Calculated properties

crystal, space group, theory, volume [A^3/atom], experiment
BaCd2Ge2, I4/mmm, r²SCAN, 25.1, "volume 25.03 Å³/atom (298 K, diffraction)"